DFT results

Task: estimate the PBE result for ordered Hf0.25Zr0.25Ti0.5Cr2 [P3m1] (on the lattice of HfZrTi2W8) (remark: doubtful).
Answer: mean distance to the nearest neighbour 2.759 Å and mean distance from the Cr site to its first shell of neighbours 2.870 Å

Task: estimate the LDA result for Ir2P (iridium phosphide) [Fm-3m].
Answer: density of states within about 0.2 eV of the Fermi level 0.309 states/eV per atom, mean Fermi velocity 9.684 10⁵ m/s, shear modulus (Hill average) 109.5 GPa, Young's modulus (Hill average) 295.5 GPa, elastic constant C11 666.0 GPa and elastic constant C12 156.8 GPa

Q: What does PBE give for LaBiGa2O6 (lanthanum bismuth gallium oxide) [P4/mmm]?
A: The volume is 12 Å³ per atom.

Q: What does MEAM (force field) give for 15R-SiC [R3m] (-1% biaxial strain in the (0001) plane)?
A: The volume is 10 Å³ per atom.
When unstrained SiC (P3m1) is measured, the volume is 10.35 Å³/atom (diffraction).

Task: estimate the HSE06 result for a 2D sheet of SbScSeTe2 (-1.2% biaxial strain in its plane) (remark: doubtful).
Answer: ionization energy 6.0 eV

Task: estimate the MEAM (force field) result for CsCl-type AlNi (at 3 GPa).
Answer: volume 12 Å³ per atom
As measured, AlNi (Pm-3m) at ambient pressure has a volume of 11.96 Å³/atom (diffraction).

Task: estimate the PBEsol result for ordered GeS0.5Te0.5 [Cm] (+2.4% uniaxial strain along [100], other dimensions held).
Answer: energy relative to the unstrained cell 2.342 meV/atom and uniaxial stress, positive in tension 1.408 GPa

Q: What does PBEsol give for TaPtSe4 (tantalum platinum selenide) [P2/m]?
A: The density of states within about 0.2 eV of the Fermi level is 0.570 states/eV per atom.